Calculated properties

According to DD-r2SCANH, C56H62Sn2 (P-1) has a theoretical VBM–CBM gap of 2.63 eV. At the DFT-HSE06 level, Mn6S4SeTe (Cm) (+0.5% [001] uniaxial strain) (remark: not the ground state) shows a theoretical VBM–CBM gap of 1.35 eV. According to HSE06+D3(BJ), C26H26S2 (P-1) (at 2 GPa) (remark: doubtful: the cell isn't fully relaxed) has a theoretical VBM–CBM gap of 2.97 eV. According to DD-r2SCANH, C10H5ClO3 (P-1) (at 6 GPa) has a theoretical VBM–CBM gap of 4.66 eV. According to DFT-r2SCAN, Zr4MoN3 (P63/mmc) has a theoretical VBM–CBM gap of 0.00 eV. According to DFT-HSE06, Li3AgLu4Te8 (P-3m1) has a theoretical VBM–CBM gap of 1.60 eV. At the SOGGA11 level, Sc4NiIn3 (P4/mmm) (collinear AFM, moments changing sign from one (100) plane to the next) shows a theoretical VBM–CBM gap of 0.00 eV. At the DFT-r2SCAN level, MgMnCu2N (P4/mmm) shows a theoretical VBM–CBM gap of 0.00 eV. At the rev-vdW-DF2 level, Ga6TeSe2S3 (P3m1) (uniaxially strained by +1.5% along [1-100], zero transverse strain) shows a theoretical VBM–CBM gap of 0.00 eV. At the HSEsol level, WRu2Zn (Fm-3m) shows a theoretical VBM–CBM gap of 0.00 eV. At the MS2 level, PbBiSe2F (P4/nmm) shows a theoretical VBM–CBM gap of 0.86 eV. According to LC-ωPBE, LaAlP2O6 (R-3m) (at 15 GPa) has a theoretical VBM–CBM gap of 9.71 eV. According to DFT-r2SCAN, U2N2Te (I4/mmm) (+1.8% shear strain between [100] and [001]) has a theoretical VBM–CBM gap of 0.00 eV. According to AM05, PdTe5 (Cmmm) has a theoretical VBM–CBM gap of 0.00 eV. At the DFT-r2SCAN level, SrCoF4 (Cmcm) shows a theoretical VBM–CBM gap of 0.00 eV. According to DFT (LDA), cubic potassium hexabromotellurate (-3% [001] uniaxial strain) has a theoretical VBM–CBM gap of 1.82 eV. Experimentally, unstrained K2TeBr6 (P21/c) has an optical gap of 2.17 eV (optical).